Simulation summary

When ZnTe [P63mc] (starting from P63mc structure 2) is calculated with PBEsol, the volumetric mass density is 5.725 g cm⁻³, the average nearest-neighbour interatomic distance is 2.627 angstrom, the length of lattice vector a is 4.288 angstrom, the unit-cell edge length c is 14.06 angstrom and the shortest interatomic distance involving Zn is 2.624 angstrom. As measured, ZnTe (F-43m) has a density of 5.65 g/cm³.

When Mg2HfZrO6 [P4/mmm] is calculated with SevenNet-0 (machine-learned potential), the enthalpy of formation is -2.54 eV per atom.

We ran PBEsol on Zr2TiVSi4 [Pmm2] (3 GPa) and found that its near-Fermi-level density of states (DOS, window half-width ≈ 0.2 eV) is 0.510 states/eV per atom.

When ordered Zr0.5Ti0.5O2 [P21/m] ((100) in-plane biaxial strain of -0.75%) is calculated with PBE, the mean atomic volume is 11.1 Å³/atom.

When GaBP2 [P3m1] ((0001) in-plane biaxial strain of +1%) is calculated with PET-OMat-S (machine-learned potential), the strain energy per atom is 2.242 meV/atom and the average of the two in-plane principal stresses (tension taken as positive) is 2.155 GPa.

We ran r²SCAN on 2H-SiC [P63mc] (-0.5% uniaxial strain along [0001]) (remark: without LO-TO splitting) and found that its highest-frequency Γ mode without LO–TO splitting is 856 cm⁻¹. As measured, unstrained SiC (3-layer polytype, F-43m) has a highest zone-centre phonon of 795 cm⁻¹ (Raman).

When ordered Ge0.5Sn0.5O2 [Cmmm] is calculated with PW91, the electron effective mass m* is 0.19 m₀.

When SnSi5Ge6 [Pm] (uniaxially strained by -0.8% along [100]) is calculated with LDA (remark: doubtful: the gap is so narrow that the bands may be inverted), the directionally averaged hole effective mass (harmonic mean) is 0.130 m₀.

When Pt2PdNiSi4 [Pm] (+1.2% biaxial strain in the (100) plane) is calculated with PBE, the length of lattice vector a is 5.441 angstrom, the lattice parameter b is 3.586 angstrom, the unit-cell edge length c is 6.043 angstrom, the volumetric mass density is 9.402 g cm⁻³, the average nearest-neighbour interatomic distance is 2.404 angstrom and the shortest Si–X distance (X in the first shell) is 2.367 angstrom.

When NiAs-type CrTe (opposite spins on successive (0001) layers) is calculated with PBEsol, the largest atomic spin magnetic moment is 3.128 Bohr magnetons and the energy relative to the FM-initialized state is 50.73 meV per Cr atom. As measured, CrTe (NiAs type, P63/mmc) has an ordered moment of 2.45 μB (for Cr).

When monoclinic NaOH ((010) in-plane biaxial strain of +2.25%) is calculated with PBE, the electron effective mass m* is 0.48 m₀.

When In4P2AsSb [R3m] is calculated with PBE, the mean atomic volume is 29.6 Å³/atom.

When TaNb3VN5 [Cm] ((001) in-plane biaxial strain of -1.2%) is calculated with PET-OMat-S (machine-learned potential), the mean atomic volume is 10.4 Å³/atom.

We ran MACE-MPA-0+D3(BJ) (machine-learned potential) on Sb2SSeI2 [Pmn21] (uniaxially strained by -1.2% along [010]) and found that its strain energy per atom is 0.384 meV/atom and its uniaxial tensile stress (negative in compression) is -0.329 GPa.

We ran PBE+D3(BJ) on TaMoS2Se2 [P-6m2] ((0001) in-plane biaxial strain of +2.4%) (remark: without LO-TO splitting) and found that its highest-frequency Γ mode without LO–TO splitting is 383 cm⁻¹.

We ran PBEsol on CaLa3In4 [I4mm] and found that its enthalpy of formation is -0.54 eV per atom.

We ran PBEsol on TiVFe2 [P4/mmm] (uniaxially strained by +1.2% along [001]) and found that its near-Fermi-level density of states (DOS, window half-width ≈ 0.2 eV) is 0.923 states/eV per atom, its mean magnitude of the group velocity on the Fermi surface is 2.528 10⁵ m/s, its degree of spin polarisation around E_F is 57.55 %, its largest atomic spin magnetic moment is 0.519 Bohr magnetons, its strain energy per atom is 1.041 meV/atom and its uniaxial tensile stress (negative in compression) is 2.429 GPa.

When AgCrVO4 [Cmcm] is calculated with PBE+U, the magnetic moment is 0.57 Bohr magnetons per atom.

When ordered Al0.25Ga0.75P [P-43m] is calculated with LDA, the mean atomic volume is 19.8 Å³/atom.

We ran PBE on Ni4HCl [P2/m] and found that its mean atomic volume is 12.3 Å³/atom.

We ran r²SCAN on NaGdO2 [I41/amd] ((001) in-plane biaxial strain of +3%) and found that its magnetic moment is 1.75 Bohr magnetons per atom.

We ran WC on luzonite Al0.25Ga0.75As (remark: without LO-TO splitting) and found that its highest-frequency Γ mode without LO–TO splitting is 354 cm⁻¹.

We ran LDA on antiperovskite Sr3SnO [Pm-3m] and found that its mean atomic volume is 25.5 Å³/atom.

When VTaO4 [R-3m] is calculated with PET-OMat-S+D3(BJ) (machine-learned potential) (remark: without LO-TO splitting), the highest-frequency Γ mode without LO–TO splitting is 679 cm⁻¹.

We ran MACE-MPA-0+D3(BJ) (machine-learned potential) on baddeleyite-type HfO2 and found that its arithmetic mean of the Voigt and Reuss shear moduli is 89.64 GPa, its VRH Young's modulus is 233.2 GPa, its energy difference ΔE with respect to the fluorite structure is -55.07 meV/atom, its Poisson's ratio (Hill) is 0.301, its v_L (polycrystal) is 5.588 km/s and its polycrystalline transverse sound velocity is 2.983 km/s. As measured, it has a shear modulus of 109.2 GPa (powder, sonic resonance at room temperature) and a Young's modulus of 240 GPa (monoclinic, 298 K). As measured, HfO2 (phase not stated) has a Poisson's ratio of 0.2.

We ran PBE on CrMnPt2Cd2 [R3m] (remark: not the ground state) and found that its volumetric mass density is 9.715 g cm⁻³, its average nearest-neighbour interatomic distance is 2.709 angstrom, its length of lattice vector a is 4.448 angstrom, its unit-cell edge length c is 21.60 angstrom and its average nearest-neighbor distance at the 10-coordinate Mn site is 2.969 angstrom.

When Zr5C2N3 [R-3m] is calculated with r²SCAN, the mean atomic volume is 12.5 Å³/atom.

We ran r²SCAN on SnHfSiO6 [P2] (uniaxially strained by -1% along [010]) and found that its theoretical direct band gap is 4.079 eV.

We ran PBE on ordered GaP0.4As0.6 [I-4m2] (uniaxially strained by -0.5% along [100]) and found that its theoretical electronic band gap is 0.65 eV. When unstrained GaP0.4As0.6 (alloy, F-43m) is measured, the band gap is 1.91 eV (300 K).

We ran PBEsol on anti-Th3P4-type La4Bi3 and found that its near-Fermi-level density of states (DOS, window half-width ≈ 0.4 eV) is 0.974 states/eV per atom.

We ran PBEsol on ScGaN2 [R-3m] (+1.5% uniaxial strain along [11-20]) (remark: doubtful) and found that its electron effective mass m* is 0.49 m₀.

We ran PET-OMAD-S (machine-learned potential) on HfWO5 [Pm] (uniaxially strained by -1.2% along [001]) and found that its mean atomic volume is 13.5 Å³/atom.